Simulation summary

formula & space group & method & result & lab value \\
\hline
CuInS2 (copper indium disulfide) & Pmn21, No. 31 & PBEsol & compression modulus 72 GPa & CuInS2 (I-42d): bulk modulus = 75 GPa \\
W2Ru3Al & P4/mmm & mBEEF & average volume per atom 13.9 Å³/atom & - \\